According to DFT (PBEsol), Rb2Ca2SbBi (space group P4mm) (-1.5% axial strain in the [100] direction) has an average volume per atom of 40.3 Å3/atom.
According to DFT (PBEsol), Cd5S2Te3 (space group Imm2) has a B0 of 47 GPa.
According to vdW-DF3-opt2, LaAuCdSb2 (space group P3m1) (remark: without LO-TO splitting) has a top zone-centre optical mode of 152 1/cm.
According to hybrid DFT (HSE06), Mg2Pb3S5 (space group R-3m) (-2% uniaxial strain along [1-100]) has an average volume per atom of 22.7 Å3/atom.
According to DFT-LDA, Sc2GaAl2N5 (space group R-3m) (remark: doubtful: it includes the strain energy of another functional's geometry) has a ΔHf of -1.59 eV atom⁻¹.
According to DFT (PBEsol), VPbO2 (space group R-3m) (+1% axial strain in the [11-20] direction) has an electronic density of states near the Fermi level (within about 0.2 eV) of 0.933 states/eV per atom, a ⟨vF⟩ of 2.264 10⁵ m/s, an electron spin polarization in an energy window around EF of 89.36 %, a max. atomic spin moment ms of 1.476 μB, an E_strained − E_unstrained of -0.679 meV per atom and a uniaxial stress (tension positive) of 0.003 GPa.
At the HISS level, Hf4AsN2S (space group P-6m2) shows a calculated electronic band gap of 0.00 eV.
According to DFT (r2SCAN), TaRu3RhAl3 (space group Amm2) has a theoretical density of 9.987 g/cc, an average distance from each atom to its closest neighbor of 2.604 Å, a lattice parameter a of 4.288 Å, a b-axis lattice constant of 8.541 Å, a lattice constant c of 6.065 Å and a mean distance d_avg of the 14 nearest atoms from the Ta site of 2.802 Å.
According to r²SCAN+D3(BJ), K2HfTeO6 (space group Fm-3m) (-1.2% axial strain in the [001] direction) has a lowest zone-center optical phonon frequency (negative if imaginary) of 134.3 1/cm, an orientationally averaged electronic relative permittivity εr,∞ of 3.826, a static refractive index n(0) averaged over directions of 1.956 and an extraordinary minus ordinary refractive index of -0.005.
According to DFT (r2SCAN), In2SnBi2 (space group C2/m) (+1% (100) biaxial strain, out-of-plane dimension fixed) has an E_strained − E_unstrained of 1.833 meV per atom and a mean biaxial stress (tension positive) of 0.909 GPa.
According to DFT-LDA, L10 PdCu (remark: doubtful) has an electronic density of states near the Fermi level (within about 0.4 eV) of 1.061 states/eV per atom.
At the PET-OMAD-S (machine-learned potential) level, Mg3Ir2RhAl3 (space group P-62m) shows a lowest zone-center optical phonon frequency (negative if imaginary) of 89.38 1/cm.
According to AM05, PdCd (space group Pm-3m) (remark: without LO-TO splitting) has a top zone-centre optical mode of 176 1/cm.
According to DFT (PBEsol), ScAlN2 (space group Pmmn) has a lowest zone-center optical phonon frequency (negative if imaginary) of 178.4 1/cm, a mean phonon thermal conductivity κph at a temperature of 300 K of 14.36 W m-1 K-1 and an average lattice thermal conductivity of the isotopically pure crystal at 300 K of 14.36 W m-1 K-1.
At the DFT (r2SCAN) level, Al3BN4 (space group P-43m) (under 4.5 GPa pressure) shows a static εr of 9.3.
According to RPA@r²SCAN, Ti2WIn (space group P4/mmm) (remark: doubtful: it includes the strain energy of another functional's geometry) has a ΔHf of -0.16 eV atom⁻¹.
At the MACE-MPA-0 (machine-learned potential) level, K2RbBiF6 (space group R3) (+1% biaxial strain in the (11-20) plane) shows an E_strained − E_unstrained of 0.454 meV per atom and a mean biaxial stress (tension positive) of 0.320 GPa.
According to r²SCAN+D3(BJ)+SOC, TiMo7 (space group P4/mmm) has a calculated electronic band gap of 0.00 eV.
According to DFT (PBEsol), HgAlGaSe2 (space group C2/m) has an average distance from Ga to its 4 nearest neighbors of 2.486 Å and an average distance from Al to its 4 nearest neighbors of 2.439 Å.
At the r²SCAN+rVV10 level, VSn3S5Se3 (space group Pm) shows a magnetization M of 0.08 μB per atom.
According to WC, ilmenite zinc metastannate (+2.4% axial strain in the [0001] direction) has a calculated electronic band gap of 1.20 eV. Experimentally, unstrained ZnSnO3 (R-3) has an optical gap of 3.7 eV (at an unstated temperature, by optical absorption).
At the hybrid DFT (HSE06) level, BiGaO3 (space group Cm) (biaxial ε∥ = +2%, (001) plane) shows a distance from gallium to the furthest atom in its first coordination sphere of 2.028 Å and a (001) out-of-plane strain of -1.675 %.
At the BEEF-vdW level, MoIr7 (space group Fm-3m) shows an average volume per atom of 14.7 Å3/atom.
According to DFT (r2SCAN), Ti6ZnAs2 (space group P-62m) has a ΔHf of -0.67 eV atom⁻¹.